Simulation summary

DD-RSH-CAM run on Si2ZrTiO8 (Cmm2) finished: computed smallest direct gap = 5.126 eV
PBEsol run on BiSr2H2 (I4/mmm) finished: formation energy = -0.7 eV/atom
r2SCAN run on SnNb4Sc4Ge3 (I4mm) finished: density = 6.252 g/cm³, mean distance to the nearest neighbour = 2.816 Å, lattice constant a = 5.604 Å, lattice constant c = 15.02 Å, mean distance from Ge to its 9 nearest neighbours = 2.837 Å, mean distance from Sn to its 9 nearest neighbours = 2.882 Å
GW (G₀W₀@PBEsol) run on Mg2STe (I-42d), external pressure of 2 GPa finished: computed smallest direct gap = 3.926 eV
HSE06 run on Al3Ga2P3As2 (R3m) finished: computed smallest direct gap = 2.182 eV
r2SCAN run on MoWIrCu (F222) finished: density = 15.58 g/cm³, mean distance to the nearest neighbour = 2.639 Å, mean distance from W to its 12 nearest neighbours = 2.727 Å, mean distance from Mo to its 12 nearest neighbours = 2.727 Å
PET-MAD-S 1.6 (machine-learned potential) run on Ti2TaCu6 (P6/mmm) finished: formation energy = -0.1 eV/atom
PET-MAD-S 1.6 (machine-learned potential) run on YLaSiSe (R3m) finished: elastic constant C44 = 45.64 GPa, Poisson's ratio (Hill average) = 0.275, longitudinal speed of sound in a polycrystal = 4.447 km/s, transverse speed of sound in a polycrystal = 2.479 km/s, elastic Debye temperature = 272.3 K
HSE06 run on CaAg3Ga2 (Cmmm), -2% biaxial strain in the (001) plane finished: volume = 19 Å³/atom
r2SCAN run on Cs2RbKF4 (P2/m) finished: formation energy = -2.9 eV/atom
HSE06 run on SnNiNb (F-43m), external pressure of 1.5 GPa (remark: without LO-TO splitting) finished: highest zone-center phonon frequency = 228 cm-1
LDA run on SnLi2GeS4 (I-42m) finished: volume = 19 Å³/atom
MS-PBEl run on NbHfGe2 (Imm2) finished: volume = 19 Å³/atom
GFN1-xTB (tight binding) run on Ga4PAs2Bi (Amm2) (remark: without LO-TO splitting) finished: highest zone-center phonon frequency = 250 cm-1
r²SCAN+SOC run on Hg4STeSe2 (Cm) finished: formation energy = -0.2 eV/atom
r²SCAN-L run on PbAu3Sr2 (R-3m), lattice parameters set to Sr2Au3Ge values (remark: doubtful) finished: density of states within about 0.2 eV of the Fermi level = 0.401 states/eV per atom
MS-B86bl run on Y2CrN (R-3m), +3% biaxial strain in the (0001) plane finished: net magnetic moment = 0.8 μB/atom
PBEsol+SOC run on MnSi2 (Fm-3m) finished: net magnetic moment = 0.6 μB/atom
r2SCAN run on Sr2AuN (R3m) finished: volume = 24 Å³/atom; vs experimental value: Sr2AuN (Cmcm): volume = 23.61 Å³/atom (diffraction)
PBEsol run on Sn3Mg4GeP8 (P1) finished: hole mass (harmonic mean over directions) = 0.342 m_e, shear modulus (Hill average) = 26.11 GPa, Young's modulus (Hill average) = 68.64 GPa, Poisson's ratio (Hill average) = 0.315, longitudinal speed of sound in a polycrystal = 5.383 km/s
PET-MAD-S 1.6 (machine-learned potential) run on AlAg2Cu (I4/mmm) finished: bulk modulus = 103 GPa
PBEsol run on CaP2N4 (Cc) finished: computed band gap = 3.6 eV
PBEsol run on copper carbodiimide (Cmcm), lattice parameters set to NiCN2 values finished: mean distance to the nearest neighbour = 1.435 Å, mean distance from the Cu site to its 6 nearest neighbours = 2.056 Å
evGW0@r²SCAN run on CdCl3 (C2) finished: computed band gap = 6.2 eV